Simulation summary

CuIn2BiSe2 (I-4m2) by MACE-MPA-0 (machine-learned potential) => elastic tensor component C44 21.69 GPa, VRH Poisson's ratio 0.355, polycrystalline P-wave velocity 3.248 km s⁻¹, aggregate shear-wave velocity V_S 1.540 km s⁻¹, θ_D from elastic constants 166.6 K
Pt2TeSe (P4/mmm) by HSE06 => calculated band gap 0.00 eV
Nb2O5 (Pmma, no. 51), +1% isotropic strain within the (001) plane by r²SCAN => average volume per atom 12.7 Å³ per atom [observed: unstrained Nb2O5 (C2/c): volume = 11.91 Å³/atom (diffraction)]
BaFeO8S2 (P-3m1, no. 164), +0.75% [0001] uniaxial strain by PBEsol => average volume per atom 14.3 Å³ per atom
Ag2O7Te2 (Imma, no. 74), +1.5% isotropic strain within the (001) plane by HSE06 (remark: doubtful) => calculated E_g (direct) 0.534 eV
Co4SbSc5 (P4/mmm, no. 123) by BLYP+SOC => average DOS within approximately ±0.2 eV of the Fermi level 0.496 states/eV per atom, largest local magnetic moment (spin contribution) 0.392 Bohr magnetons, maximum absolute local orbital moment 0.022 Bohr magnetons
CaF6Re (R-3, no. 148), -0.8% [0001] uniaxial strain by B1WC (remark: doubtful: the cell may not be fully relaxed) => calculated band gap 3.53 eV
C2H2N2Se (Pnma, no. 62) by rVV10 => average volume per atom 15.0 Å³ per atom
ordered NbMoSe0.5Te3.5 (P3m1, no. 156) by rev-vdW-DF2 => formation energy -0.37 eV/atom
alpha-O (C2/m, no. 12), initial space group C2/m by optB86b-vdW => B_0 6 GPa [observed: bulk modulus = 3.6 GPa (at 8 K, from the isothermal compressibility)]
Cu3VS3Te (R3m) by OFR2 => formation energy -0.59 eV/atom
hexagonal InN by PBE0 => calculated band gap 1.37 eV [observed: band gap = 0.68 eV (300 K, direct)]
MgMnO3 (Cmcm, no. 63) by PBEsol (remark: not the ground state) => unit cell dimension a 5.286 angstrom, length of lattice vector b 9.739 angstrom, c-axis length 5.250 angstrom, ρ_calc 3.127 g/cm^3, average nearest-neighbor distance ⟨d_NN⟩ 1.805 angstrom
Fe3Se4 (C2/m), -3% uniaxial strain along [100], other dimensions held by PBEsol (remark: doubtful) => strain energy 6.075 meV atom⁻¹
B2LaRe2 (I4/mmm, no. 139) by PET-OMat-S (machine-learned potential) => formation energy -0.18 eV/atom
AlCu2GeY (I4mm, no. 107), under 5 GPa by r²SCAN => unit cell dimension a 4.011 angstrom, c-axis length 10.05 angstrom, ρ_calc 6.483 g/cm^3, average nearest-neighbor distance ⟨d_NN⟩ 2.520 angstrom, average of the 5 shortest interatomic distances from the Ge site 2.403 angstrom